crystal  symmetry  system  observed  method  length of lattice vector a [Å]  unit-cell edge length b [Å]  c-axis lattice parameter [Å]  density [g/cm³]  average nearest-neighbour interatomic distance [Å]  shortest center-to-vertex distance in the Sn coordination polyhedron [Å]
η-AuSn4  Ccce, #68  +0.8% biaxial strain in the (010) plane  AuSn4 (Ccce): a = 6.547, b = 11.757, c = 6.496 Å (X-ray diffraction, on the paper's own axes); unstrained AuSn4 (Aea2): density = 8.931 g/cm³ (297.8 K, specific gravity of alloy at this composition)  GGA-PBE  6.724  11.82  6.605  8.500  2.909  2.909